Simulation summary

With r2SCAN meta-GGA, we obtain for cubic La-Mn-Pd compound LaMnPd₆ (space group Fm3̄m, #225) a volume of 16.7 A^3/atom.
With r2SCAN+U, we obtain for rhombohedral CuB₂O₄ (space group R3̄, #148) a volume of 8.3 A^3/atom. As measured, CuB2O4 (I-42d) has a volume of 8.82 Å³/atom (diffraction).
Calculations on orthorhombic Mg-Au compound Mg₂Au (space group Pnma, #62) (spin polarisation off) with r2SCAN meta-GGA yield a formation energy from the elements of -0.52 eV/atom.
With r2SCAN meta-GGA, we obtain for orthorhombic AuGaHfO₃ (gold gallium hafnium oxide) (space group Pbca, #61) a net magnetic moment μ of 0.00 μB/atom.
With r2SCAN meta-GGA, we obtain for the (001) face of monoclinic V₈MoGe (vanadium molybdenum germanide) (space group P2/m, #10) a surface formation energy of 2.36 J/m^2.
Calculations on orthorhombic Ag₂AlSn₃Ge₃ (silver aluminum tin germanide) (space group Pmma, #51) with r2SCAN meta-GGA yield a net magnetic moment μ of 0.00 μB/atom.
Calculations on triclinic BiP₂O₆F (space group P1̄, #2) with r2SCAN+rVV10 yield a ρ_calc of 4.38 g cm⁻³, an energy relative to the most stable decomposition products of 11 meV atom⁻¹ and an atomisation energy per atom of 5.02 eV/atom.
With r2SCAN+U, we obtain for orthorhombic MnScMoO₄ (manganese scandium molybdenum oxide) (space group Imma, #74) a magnetization allowing for noncollinear spins of 0.00 T and a net magnetisation per magnetic atom with non-collinear spins allowed of 0.00 Bohr magnetons.
With r2SCAN+rVV10, we obtain for WMo2N6 (space group Cmcm) a ρ_calc of 9.01 g cm⁻³, an energy relative to the most stable decomposition products of 32 meV atom⁻¹ and an atomisation energy per atom of 5.94 eV/atom.
Calculations on cubic Ta-Co-Zn compound TaCo₂Zn (space group Fm3̄m, #225) with r2SCAN meta-GGA yield a maximum atomic magnetic moment μ_max of 1.27 Bohr magnetons, a volume magnetization μ_0M of 0.00 T, an abs((N_↑ − N_↓)/(N_↑ + N_↓)) at E_F of 0.00 % and an energy advantage of parallel spin alignment over the best alternative arrangement of -72 meV per magnetic atom.
Calculations on antiperovskite Mn₃AgN with r2SCAN meta-GGA yield a magnetization allowing for noncollinear spins of 1.26 T and a stabilisation of the most favourable collinear or non-collinear magnetic structure with respect to FM of 30 meV per magnetic atom.
With a study of an altermagnet's splitting in HSE06 (with r2SCAN+U's k-mesh correction), we obtain for FeF4 (space group Fdd2) (remark: from a coarse k-mesh) an average altermagnetic spin splitting (HSE06) of 0.058 eV.
With r2SCAN meta-GGA, we obtain for monoclinic Eu₂Y₂Se₅ (europium yttrium selenide) (space group C2/m, #12) (remark: the magnetic order is undecided) a net magnetic moment μ of 1.56 μB/atom.
With r2SCAN meta-GGA, we obtain for rock-salt RbI (space group Fm-3m) a volume of 50.6 A^3/atom. Experimentally, it has a volume of 49.47 Å³/atom (diffraction).
With r2SCAN meta-GGA, we obtain for monoclinic ordered CuI₀.₅Br₀.₅ (space group C2/m, #12) a net magnetic moment μ of 0.00 μB/atom.
With r2SCAN meta-GGA, we obtain for ScOsO4 (space group P21/c) (remark: not an altermagnet) a transport spin polarization for the optimal current direction of 0.00 %, a max. AM spin splitting of 0.00 eV and an avg. altermagnetic splitting ΔE_avg of 0.000 eV.
With PBEsol+DMFT at 600 K with a fixed double counting, paramagnetic, we obtain for rhombohedral La-Pd compound La₂Pd₁₇ (space group R3̄m, #166) (double counting: fixed, bands: pbesol, kelvin: 600) a paramagnetic DMFT band gap of 0.0 eV, a DFT+DMFT mass enhancement factor of 1.10, a Sommerfeld constant per formula unit calculated within DMFT of 60.3 mJ/(mol K²), a largest long-lived local moment along one axis in paramagnetic DMFT of 0.10 Bohr magnetons and a largest equal-time local moment along one axis in DMFT of 0.74 Bohr magnetons.
Calculations on triclinic NiGe₂O₅ (space group P1̄, #2) with HSE06 hybrid DFT yield a calculated E_g of 3.64 eV.
Calculations on RuP (space group Pnma) with r2SCAN+rVV10 yield a net magnetic moment μ of 0.00 μB/atom.
Calculations on NbRuSe4 (space group C2/m) with r2SCAN+rVV10 yield a calculated E_g of 0.15 eV.
With HSE06 hybrid DFT, we obtain for BiRuO4 (space group P1) a formation energy from the elements of -1.00 eV/atom.
Calculations on trigonal Ni-Pd compound NiPd₂ (space group P3̄m1, #164) with r2SCAN+rVV10 yield an energy advantage of parallel spin alignment over the best alternative arrangement of -19 meV per magnetic atom.
With HSE06 hybrid DFT, we obtain for AgPF6 (space group Fm-3m) a calculated direct gap E_g^dir of 5.47 eV.
Calculations on Ba2LaAg2 (space group Cmmm) with r2SCAN meta-GGA yield a volume of 37.0 A^3/atom.